DFT results

Au5AgSb in P4/mmm | PET-OMat-S (machine-learned potential) (remark: without LO-TO splitting) | highest Γ-point phonon frequency: 133 1/cm
TaPd6Sb in P4/mmm, #123 | MACE-MPA-0 (machine-learned potential) (remark: without LO-TO splitting) | highest Γ-point phonon frequency: 211 1/cm
CaMg2Co in Cmcm, #63 | SevenNet-l3i5 (machine-learned potential) (remark: without LO-TO splitting) | highest Γ-point phonon frequency: 251 1/cm
Ta2Co9Ni in P4/mmm, #123 | DFT-PBEsol (remark: without LO-TO splitting) | highest Γ-point phonon frequency: 275 1/cm
Pd2CuGa in P4/mmm, +1.6% biaxial strain in the (001) plane, other dimensions held | DFT-r2SCAN (remark: without LO-TO splitting) | highest Γ-point phonon frequency: 207 1/cm
Ga2Zr6SO in Fm-3m, #225 | SevenNet-0 (machine-learned potential) (remark: without LO-TO splitting) | highest Γ-point phonon frequency: 583 1/cm
Ni2Ag2Sn3 in Amm2, #38 | DFT-r2SCAN (remark: without LO-TO splitting) | highest Γ-point phonon frequency: 204 1/cm
MnRuP in P-62m, #189 | DFT-PBEsol (remark: not the ground state; without LO-TO splitting) | highest Γ-point phonon frequency: 424 1/cm
Pt2AgIn4 in R-3m, #166 | MACE-MPA-0 (machine-learned potential) (remark: without LO-TO splitting) | highest Γ-point phonon frequency: 154 1/cm
YPt2Ge2 in P4/nmm, #129 | DFT-PBEsol (remark: without LO-TO splitting) | highest Γ-point phonon frequency: 265 1/cm
Al5P2BiSb2 in R3m, #160 | SevenNet-0 (machine-learned potential) (remark: without LO-TO splitting) | highest Γ-point phonon frequency: 418 1/cm
HfAuAg4 in F-43m, #216 | PET-MAD-S 1.6 (machine-learned potential) (remark: without LO-TO splitting) | highest Γ-point phonon frequency: 300 1/cm
Cu4Ag5 in I4/mmm, #139 | SevenNet-0 (machine-learned potential) (remark: without LO-TO splitting) | highest Γ-point phonon frequency: 184 1/cm
VPt3S3Se5 in P3m1, #156 | r2SCAN+D3(BJ) (remark: without LO-TO splitting) | highest Γ-point phonon frequency: 333 1/cm
TaW5Nb in Fmm2, #42 | MACE-MPA-0 (machine-learned potential) (remark: without LO-TO splitting) | highest Γ-point phonon frequency: 221 1/cm
Mn8Te3Se5 in Cm, #8 | rVV10 (remark: not the ground state; without LO-TO splitting) | highest Γ-point phonon frequency: 268 1/cm
LaIrGe2 in Cmcm | DFT-PBEsol (remark: without LO-TO splitting) | highest Γ-point phonon frequency: 254 1/cm
CaCu6Ge2 in P4/mmm, #123 | PET-OMAD-S (machine-learned potential) (remark: without LO-TO splitting) | highest Γ-point phonon frequency: 257 1/cm
MgTi3Ir4 in R-3m, #166 | DFT-HSE06 (remark: without LO-TO splitting) | highest Γ-point phonon frequency: 328 1/cm
CaPdPb4 in Cmcm, #63 | PET-OMat-S (machine-learned potential) (remark: without LO-TO splitting) | highest Γ-point phonon frequency: 132 1/cm
Ta2MnIn in P4/mmm, #123 | AM05 (remark: without LO-TO splitting) | highest Γ-point phonon frequency: 230 1/cm
YAuO2 in P63/mmc, #194, -1.5% uniaxial strain along [11-20] | DFT-PBEsol (remark: without LO-TO splitting) | highest Γ-point phonon frequency: 685 1/cm
BaSiP2O8 in C2/m, #12 | MACE-MPA-0 (machine-learned potential) (remark: without LO-TO splitting) | highest Γ-point phonon frequency: 1135 1/cm
Ga2AlPSe3 in Cm, #8 | PET-MAD-S 1.6 (machine-learned potential) (remark: without LO-TO splitting) | highest Γ-point phonon frequency: 418 1/cm
beta-InSe in P63/mmc, +2% uniaxial strain along [0001] | HSE06+D3 (remark: doubtful: the differences between the cells may be largely numerical noise or rounding; without LO-TO splitting) | highest Γ-point phonon frequency: 232 1/cm; vs measured: unstrained InSe (P63/mmc): highest zone-centre phonon = 227 cm⁻¹ (micro-Raman at room temperature)
YLu2Cu3 in P4/mmm, #123 | SevenNet-l3i5 (machine-learned potential) (remark: without LO-TO splitting) | highest Γ-point phonon frequency: 125 1/cm
C8H4As2 in P21/c, #14, at 2 GPa | r2SCAN+D3(BJ) (remark: without LO-TO splitting) | highest Γ-point phonon frequency: 3194 1/cm
CaAuZn3 in I4mm, #107 | DFT-r2SCAN (remark: without LO-TO splitting) | highest Γ-point phonon frequency: 195 1/cm
HfZrTi2Pd4Cu4Zn4 in I-42m | PET-OMat-S (machine-learned potential) (remark: without LO-TO splitting) | highest Γ-point phonon frequency: 227 1/cm
Pb2BiTaO6 in C2/m, #12 | DFT-PBEsol (remark: without LO-TO splitting) | highest Γ-point phonon frequency: 743 1/cm
Mg2Sc2Au in I4/mmm | PET-OMat-S (machine-learned potential) (remark: without LO-TO splitting) | highest Γ-point phonon frequency: 245 1/cm
LaAgIn5 in P4/mmm, #123 | PET-MAD-S 1.6 (machine-learned potential) (remark: without LO-TO splitting) | highest Γ-point phonon frequency: 146 1/cm